Computed values

As measured, bulk SiC (α, P63mc) has a band gap of 3.03 eV. Within r²SCAN+rVV10, a freestanding sheet of SiC (No. 187) (3 layers) is found to have a calculated band gap of 2.2 eV.

ordered Ta0.75Nb0.25 (No. 225) was studied in DFT-PBE, where its density of states within about 0.4 eV of the Fermi level equals 1.337 states/eV per atom, its highest zone-centre vibration of the computed cell equals 184.3 cm⁻¹ and its energy of mixing from Nb and Ta in the Im-3m structure equals -0.070 meV/atom.

Within HSE06@PBE, a (11-20) slab of AlB2P2As (No. 156) (8.7 Å film) is found to have an ionization potential of 5.6 eV.

A (0 0 1) slab of rock-salt ZrC (14.1 Å film) was studied in DFT-PBE, where its density of states within about 0.2 eV of the Fermi level equals 0.135 states/eV per atom.

TaGe2Sb (No. 160) was studied in DFT-PBEsol, where its volume equals 20 Å³/atom.

Within DFT-PBE, a neutral F self-interstitial in KAuF4 (No. 140) (24-atom cell) is found to have a largest shift of a host atom of 0.558 Å.

Within DFT-PBEsol, Ga substituting for Al (site 2 of 2) in NbNiAl2 (I-4m2) (1 in 18) is found to have a substitution energy of 0.0 eV.

Within DFT-PBE, a (10-10) film of TaN (about 8 Å thick, with Zr for the outermost Ta) is found to have a density of states within about 0.2 eV of the Fermi level of 0.395 states/eV per atom.

A (11-20) slab of TaP (No. 187) (10.0 Å film) was studied in DFT (LDA), where its work function equals 4.4 eV.

Experimentally, bulk LaNbO4 (monoclinic fergusonite, C2/c) has a band gap of 4.35 eV (powder, UV-vis diffuse reflectance). Within PBE0@PBE, a (0 0 1) slab of tetragonal LaNbO4 (8.6 Å film) is found to have a calculated smallest direct gap of 6.708 eV.

Within DFT (LDA), a neutral interstitial Li atom in Sb2Te3 (No. 166) (35-atom cell) is found to have a calculated gap between filled and empty levels of 0.000 eV.

As measured, Gd2O3 (Ia-3) has a band gap of 5.4 eV (cubic). Gd2O3 (No. 206) was studied in DFT-r2SCAN, where its calculated widest gap near the Fermi level equals 3.816 eV and its calculated gap between filled and empty levels equals 3.816 eV.

Within DFT-r2SCAN, a neutral O monovacancy (site 6 of 6) in MgZn5O6 (No. 8) (36-atom cell) is found to have a mean outward shift of the defect site's first shell of neighbours of -0.135 Å and a largest shift of a host atom of 0.223 Å.

Within DFT-r2SCAN, a neutral Sb self-interstitial in ordered In0.5Ga0.5As0.5Sb0.5 (No. 160) (52-atom cell, from the pure elements) (remark: doubtful: it includes the strain energy of another functional's geometry) is found to have a formation energy of 3.1 eV.

In experiments on BaZrO3 (Pm-3m), a = 4.193 Å (cubic perovskite) and the density is 6.26 g/cm³ (pycnometry). Within DFT-PBE, cubic BaZrO3 (No. 221) is found to have a lattice constant a of 4.227 Å, a density of 6.079 g/cm³, a mean distance to the nearest neighbour of 2.289 Å and a mean distance from Ba to its 12 nearest neighbours of 2.989 Å.

Within PET-OMat-S (machine-learned potential), a neutral Si monovacancy (next to 2 Nb, 5 Si and 3 W) in NbW2MoSi8 (No. 10) (24-atom cell, from the pure elements) is found to have a formation energy of 2.6 eV.